{"formula": "MgSe5Te2Zn6", "sg": "R3m", "xc": "MACE-MPA-0 (machine-learned potential)", "energy of formation [eV per atom]": -0.68}
{"formula": "GeC", "sg": "R-3m", "xc": "r2SCAN", "lattice constant a [Å]": 3.228, "lattice constant c [Å]": 16.40, "density [g/cm³]": 5.698, "mean distance to the nearest neighbour [Å]": 1.786, "shortest distance from Ge to its first shell of neighbours [Å]": 1.997, "longest distance from Ge to its first shell of neighbours [Å]": 1.997}
{"formula": "ordered Cd0.75Zn0.25S0.5Te0.5", "sg": "P3m1", "case": "at 4.5 gigapascals", "xc": "HSE06", "lattice constant a [Å]": 4.207, "lattice constant c [Å]": 13.86, "density [g/cm³]": 5.644, "mean distance to the nearest neighbour [Å]": 2.491, "shortest distance from Te to its first shell of neighbours [Å]": 2.593, "longest distance from Te to its first shell of neighbours [Å]": 2.768}
{"formula": "K2O4RbRe", "sg": "I-4", "case": "at 15 gigapascals", "xc": "r2SCAN", "volume [Å³ per atom]": 14.9}
{"formula": "ordered Hf0.5Ti0.5GeO4", "sg": "Cm", "xc": "PBEsol", "volume [Å³ per atom]": 11.6}
{"formula": "ordered AgIn0.5Al0.5Se0.5S1.5", "sg": "P1", "xc": "PET-OMat-S (machine-learned potential)", "bulk modulus [GPa]": 54}
{"formula": "In3Rh2", "sg": "P-3m1", "case": "at 4 gigapascals", "xc": "PBEsol", "lowest optical phonon at the zone centre (negative if imaginary) [cm⁻¹]": 109.6}
{"formula": "AgBaCd2Ge", "sg": "I4mm", "xc": "PBEsol", "volume [Å³ per atom]": 24.4}
{"formula": "As2In4NP", "sg": "P-4m2", "xc": "GFN1-xTB (tight binding)", "volume [Å³ per atom]": 24.2}
{"formula": "CSn7", "sg": "Pm", "case": "[001], [010] shear strain component = +5.4%", "xc": "HSE06", "density of states within about 0.2 eV of the Fermi level [states/eV per atom]": 0.138, "energy relative to the unstrained cell [meV/atom]": 7.309, "shear stress [GPa]": 1.477}
{"formula": "Ni3InSn2", "sg": "P6/mmm", "case": "+3% biaxial strain in the (0001) plane", "xc": "r2SCAN", "strain normal to the (0001) plane [%]": -1.689}
{"formula": "Ca2Mg3Pd2", "sg": "C2/m", "xc": "mBEEF", "remark": "doubtful: it includes the strain energy of another functional's geometry", "energy of formation [eV per atom]": -0.59}
{"formula": "Ti4PdPt3Ge4", "sg": "P-43m", "xc": "PBEsol", "remark": "doubtful", "static permittivity": 24.5}
{"formula": "CoCu2HfSe4", "sg": "I-42m", "xc": "PBEsol", "density of states within about 0.4 eV of the Fermi level [states/eV per atom]": 0.487, "largest spin moment on one atom [μB]": 1.975}
{"formula": "SrAl3Si", "sg": "I4mm", "xc": "PET-MAD-S 1.6 (machine-learned potential)", "lowest optical phonon at the zone centre (negative if imaginary) [cm⁻¹]": 110.6}
{"formula": "MnP-type tungsten phosphide", "sg": "Pnma", "case": "uniaxial [100] strain of -2%", "xc": "r2SCAN", "resistivity at 300 K [μΩ cm]": 40.4, "measured": "unstrained WP (orthorhombic MnP-type (B31), Pnma): resistivity 40 μΩ cm (single crystal, 295 K, four-probe resistivity)"}
{"formula": "AgAsSc2Se2", "sg": "I-4m2", "case": "fixed AgGa2AsSe2 cell", "xc": "BEEF-vdW", "remark": "without LO-TO splitting", "top optical phonon [cm⁻¹]": 317}
{"formula": "CP2Rb2", "sg": "C2/m", "xc": "PET-OMat-S (machine-learned potential)", "volume [Å³ per atom]": 33.8}
{"formula": "LaPd2Au", "sg": "P4/mmm", "xc": "HSE06", "energy of formation [eV per atom]": -0.85}
{"formula": "NaScSeTe", "sg": "R3m", "xc": "rSCAN", "remark": "doubtful: it includes the strain energy of another functional's geometry", "energy of formation [eV per atom]": -1.61}
{"formula": "AgAu5", "sg": "Cmmm", "case": "uniaxial [010] strain of +0.5%", "xc": "BEEF-vdW", "density of states within about 0.2 eV of the Fermi level [states/eV per atom]": 0.291, "energy relative to the unstrained cell [meV/atom]": 0.024, "uniaxial stress, positive in tension [GPa]": 0.190}
{"formula": "Ag2BaHfS3Se", "sg": "P1", "xc": "HSE06", "theoretical band gap [eV]": 1.68}
{"formula": "CoNi2Cu", "sg": "P4/mmm", "xc": "WC", "theoretical band gap [eV]": 0.00}
{"formula": "ordered Ba1.5Sr0.5ZnPSb", "sg": "Pm", "xc": "HSE06", "lowest optical phonon at the zone centre (negative if imaginary) [cm⁻¹]": 45.71}